Task: estimate the r2SCAN result for Cs$_{2}$K$_{2}$B$_{10}$O$_{17}$ [No. 15].
Answer: r2SCAN band gap without spin-orbit coupling 5.26 eV

Task: estimate the r2SCAN result for SrAuScSe$_{3}$ [No. 63].
Answer: r2SCAN band gap without spin-orbit coupling 1.19 eV

Q: What does r2SCAN give for Zr$_{2}$At$_{3}$Cl$_{3}$ [No. 38]?
A: The r2SCAN band gap without spin-orbit coupling is 0.25 eV.

Task: estimate the r2SCAN result for C$_{10}$H$_{14}$N$_{2}$O$_{6}$S$_{2}$ [No. 14].
Answer: r2SCAN band gap without spin-orbit coupling 3.08 eV

Task: estimate the r2SCAN result for LiNb3O8 [Cm].
Answer: r2SCAN band gap without spin-orbit coupling 2.78 eV
In the lab, LiNb3O8 (P21/c) shows a band gap of 3.89 eV (powder, optical absorption edge).

Q: What does r2SCAN give for (C$_{6}$H$_{8}$N$_{2}$)(C$_{6}$I$_{2}$F$_{4}$) [No. 2]?
A: The r2SCAN band gap without spin-orbit coupling is 3.02 eV.

Task: estimate the r2SCAN result for La2WO6 [P212121].
Answer: r2SCAN band gap without spin-orbit coupling 3.77 eV

Q: What does r2SCAN give for Ti$_{3}$Pd$_{4}$Sb$_{4}$ [No. 121]?
A: The r2SCAN band gap without spin-orbit coupling is 0.75 eV.

Task: estimate the r2SCAN result for Bi$_{4}$SnS$_{7}$ [No. 8].
Answer: r2SCAN band gap without spin-orbit coupling 0.55 eV

Q: What does r2SCAN give for MgTiF6 [Fm-3m]?
A: The r2SCAN band gap without spin-orbit coupling is 5.19 eV.

Task: estimate the r2SCAN result for NaTl3Zn2F8 [P-3m1].
Answer: r2SCAN band gap without spin-orbit coupling 4.27 eV

Task: estimate the r2SCAN result for RbGeON [No. 29].
Answer: r2SCAN band gap without spin-orbit coupling 3.32 eV

Task: estimate the r2SCAN result for CsGeF$_{5}$ [No. 74].
Answer: r2SCAN band gap without spin-orbit coupling 6.42 eV

Q: What does r2SCAN give for Cs(C2HO4)(C2H2O4)·2H2O [P-1]?
A: The r2SCAN band gap without spin-orbit coupling is 3.55 eV.

Q: What does r2SCAN give for CuGaSeS [No. 9]?
A: The r2SCAN band gap without spin-orbit coupling is 0.90 eV.
Measurements on CuGaSeS (I-42d) find an optical gap of 1.92 eV (absorption).

Task: estimate the r2SCAN result for Ca$_{3}$USc$_{2}$P$_{6}$ [No. 12].
Answer: r2SCAN band gap without spin-orbit coupling 0.86 eV

Task: estimate the r2SCAN result for Sb$_{2}$(SO$_{4}$)$_{3}$ [No. 148].
Answer: r2SCAN band gap without spin-orbit coupling 4.92 eV

Task: estimate the r2SCAN result for C$_{18}$H$_{14}$N$_{4}$O$_{2}$ [No. 2].
Answer: r2SCAN band gap without spin-orbit coupling 2.62 eV

Task: estimate the r2SCAN result for C5H3NOS [P21/c].
Answer: r2SCAN band gap without spin-orbit coupling 2.80 eV

Q: What does r2SCAN give for SrCa$_{2}$Te$_{3}$ [No. 164]?
A: The r2SCAN band gap without spin-orbit coupling is 1.96 eV.

Q: What does r2SCAN give for Ba$_{2}$LaAlTe$_{5}$ [No. 36]?
A: The r2SCAN band gap without spin-orbit coupling is 1.36 eV.

Task: estimate the r2SCAN result for K$_{5}$H$_{3}$S$_{5}$O$_{14}$ [No. 12].
Answer: r2SCAN band gap without spin-orbit coupling 4.24 eV

Task: estimate the r2SCAN result for LaTiVO6 [P3].
Answer: r2SCAN band gap without spin-orbit coupling 2.95 eV

Task: estimate the r2SCAN result for NaCdPSe$_{4}$ [No. 82].
Answer: r2SCAN band gap without spin-orbit coupling 2.32 eV